{"formula": "TiGeSi2O8", "sg": "P3m1, #156", "xc": "LDA", "hole eff. mass (directional harmonic avg.) [m₀]": 1.820}
{"formula": "ordered Sc0.75Al0.25N", "sg": "P-43m, #215", "xc": "LDA", "orientationally averaged electronic relative permittivity ε_r,∞": 6.354, "static refractive index n(0) averaged over directions": 2.521, "optical birefringence (extraordinary minus ordinary)": 0.000}
{"formula": "magnesium carbodiimide (MgCN2)", "sg": "R-3m, #166", "xc": "PBEsol", "min. optical phonon freq. at Γ (imag. as negative) [cm^-1]": 257.0}
{"formula": "SnAg3", "sg": "Fm-3m, #225", "xc": "WC", "calculated VBM–CBM gap [eV]": 0.0, "experiment": "SnAg3 (Pmmn): band gap 0 eV (a metal, no gap)"}
{"formula": "ordered LiFeP0.5As0.5", "sg": "P4mm, #99", "case": "under biaxial strain of +2% in the (110) plane", "xc": "PBEsol", "lattice parameter a [Å]": 3.730, "c [Å]": 6.106, "mass per unit volume [g/cm^3]": 4.527, "average nearest-neighbor distance [Å]": 2.392, "d_min(Li–first shell) [Å]": 2.710, "d_max from Li to its first coordination shell [Å]": 2.844}
{"formula": "NbRuCuAl", "sg": "Pmmm", "xc": "MACE-MPA-0 (machine-learned potential)", "remark": "doubtful: it relaxed to a cell whose proportions differ from the given one's by over 8%; without LO-TO splitting", "top zone-centre optical mode [cm^-1]": 290}
{"formula": "ordered GaTe0.5Se0.5", "sg": "R3m, #160", "case": "under biaxial strain of -1.5% in the (0001) plane", "xc": "MACE-MPA-0+D3(BJ) (machine-learned potential)", "remark": "without LO-TO splitting", "top zone-centre optical mode [cm^-1]": 271}
{"formula": "InSbSeTe2", "sg": "Imm2, #44", "xc": "PBE", "heat of formation [eV/atom]": -0.2}
{"formula": "PbSnO2", "sg": "Cm, #8", "xc": "LDA", "remark": "doubtful", "hole eff. mass (directional harmonic avg.) [m₀]": 1.439}
{"formula": "W2As3", "sg": "C2/m", "case": "+1.6% uniaxial strain along [100], other dimensions held", "xc": "PBE", "calculated VBM–CBM gap [eV]": 0.0, "experiment": "unstrained W2As3 (C2/m): band gap 0 eV (metallic, no gap)"}
{"formula": "NbK3O8", "sg": "I-42m, #121", "case": "under biaxial strain of -2% in the (110) plane", "xc": "PBEsol", "ΔE vs. the undeformed cell [meV per atom]": 2.644, "avg. in-plane stress (+ = tension) [GPa]": -1.223}
{"formula": "VTiO4", "sg": "Pc, #7", "case": "under biaxial strain of +2.25% in the (001) plane", "xc": "PBE", "calculated VBM–CBM gap [eV]": 0.0}
{"formula": "GeTi3O8", "sg": "R3m", "case": "+2.4% biaxial strain in the (0001) plane", "xc": "rigid-ion Morse (force field)", "ΔE vs. the undeformed cell [meV per atom]": 12.76, "avg. in-plane stress (+ = tension) [GPa]": 3.728}
{"formula": "SnCaS3", "sg": "P4mm, #99", "case": "in the unit cell of CaTiS3", "xc": "MS2", "density of states within about 0.2 eV of the Fermi energy [states/eV per atom]": 0.106}
{"formula": "KH2PO3S", "sg": "Cm, #8", "case": "under biaxial strain of +3% in the (100) plane", "xc": "rSCAN", "m_e* [m₀]": 0.46}
{"formula": "V2ZrN3", "sg": "P-3m1, #164", "xc": "PET-OMAD-S (machine-learned potential)", "bulk modulus B [GPa]": 275}
{"formula": "AuInSTe", "sg": "R3m", "xc": "PBE", "density of states within about 0.2 eV of the Fermi energy [states/eV per atom]": 0.080}
{"formula": "ZrHfN2", "sg": "P4/mmm", "xc": "r2SCAN", "min. optical phonon freq. at Γ (imag. as negative) [cm^-1]": 175.2}
{"formula": "yttrium monoaluminate (YAlO3)", "sg": "R32, #155", "case": "under uniaxial strain of -2% in the [0001] direction", "xc": "SCAN", "m_e* [m₀]": 0.54}
{"formula": "Na3AsSe4", "sg": "I-43m, #217", "case": "in the unit cell of Na3PSe4", "xc": "PBEsol", "Voigt–Reuss–Hill shear modulus [GPa]": 8.60, "E_Hill [GPa]": 23.24, "elastic constant C11 [GPa]": 42.33, "elastic constant C12 [GPa]": 17.82, "elastic constant C44 [GPa]": 6.76}
{"formula": "WMo2TiTe8", "sg": "Pmm2, #25", "case": "under biaxial strain of +1.5% in the (010) plane", "xc": "rev-vdW-DF2", "d_max from W to its first coordination shell [Å]": 2.748, "ε_⊥ (normal to the (010) plane) [%]": -1.226}
{"formula": "ordered Ga0.875Al0.125P0.375As0.625", "sg": "Pm, #6", "xc": "PBEsol", "volume [Å^3/atom]": 22}
{"formula": "cadmium difluoride (CdF2)", "sg": "P6222, #180", "xc": "PBEsol", "volume [Å^3/atom]": 32, "experiment": "CdF2 (Fm-3m): volume 13.03 Å³/atom (diffraction)"}
{"formula": "ordered W0.5Mo0.5", "sg": "Cmme, #67", "case": "under biaxial strain of -0.75% in the (001) plane", "xc": "EAM (force field)", "volume [Å^3/atom]": 16}